Computed values

1. InGa5Te4S2 in Cm, 2D form, number of layers: 1: HSE06+D3(BJ) conduction-band effective mass 0.32 m_0
2. CaMgCu in P21/c, Li substituting for Mg, 1 in 8: PBEsol energy of substitution 0.22 eV
3. Pb3CdSeTe3 in Cm: PBEsol Debye temperature derived from elastic moduli 167.3 K
4. YB2C in Pbam, (100) facet, 6.7 Å slab: r2SCAN computed bandgap energy 0.00 eV
5. bridgmanite (magnesium metasilicate), S_O defect (4-fold site), 1 in every 24 substituted: LDA computed largest energy gap near the Fermi level 4.311 eV, computed energy of the lowest unoccupied state relative to the highest occupied state 4.311 eV [expt.: undoped MgSiO3 (enstatite, Pbca): band gap = 8.8 eV (300 K, normal-incidence specular reflectance)]
6. TaNbAgS4, sheet: HSE06 mean density of states in a window of roughly ±0.4 eV centred on EF 0.325 states/eV per atom
7. ZrTiPd2Cu2Al2 in P-4m2, neutral Cu-on-Ti antisite, 32-atom cell, from the pure elements: PET-OMAD-S (machine-learned potential) defect formation energy 1.34 eV
8. Ti2NbGe6 (titanium niobium germanide) in C222, (001) facet, 20.2 Å slab: vdW-DF2 vacuum work function 4.11 eV
9. ordered AlP0.4Sb0.6 in I-4m2: LDA harmonic average of the effective mass of holes over crystal directions 0.217 m_0
10. triiron tetraoxide in I41/amd, Sb_Fe defect (6-fold site), 1 in every 12 substituted: r2SCAN cell length a 6.057 Å, unit-cell edge length c 8.425 Å, average bond length at the dopant site (6 nearest neighbors) 1.995 Å, volume change per atom 2.426 %
11. SrSn2Te3 in Pmc21, (110) surface, 4.0 Å film: r2SCAN+rVV10 electron affinity χ 3.55 eV
12. BaCrO4 in I41/amd: TPSSh computed largest energy gap near the Fermi level 3.358 eV, computed energy of the lowest unoccupied state relative to the highest occupied state 3.358 eV [expt.: BaCrO4 (Pnma): band gap = 2.63 eV (powder, UV-visible diffuse reflectance)]
13. Na2MnSiO4 in Pc, neutral O vacancy (site 2 of 4), 32-atom cell: PBEsol+DMFT largest long-lived d-shell local moment in the paramagnetic state 4.830 μ_B, largest unscreened (instantaneous) d-shell local moment 4.847 μ_B
14. YSc4AlN6 (yttrium scandium aluminum nitride) in Pm, Sn_Sc defect (site 4 of 4), 1 in every 16 substituted: optB88-vdW (remark: doubtful: it includes the strain energy of another functional's geometry) energy of substitution 5.76 eV
15. NbVO5 (niobium vanadium oxide) in Pmn21, Mo_Nb defect, Mo doping level: 25%: PBEsol total spin magnetic moment of the cell 0.934 μ_B
16. Cu2O3 in Fdd2, (010) surface, 14.9 Å film: LDA+U (remark: doubtful: the gap is so narrow that the bands may be crossed or inverted) computed bandgap energy 0.13 eV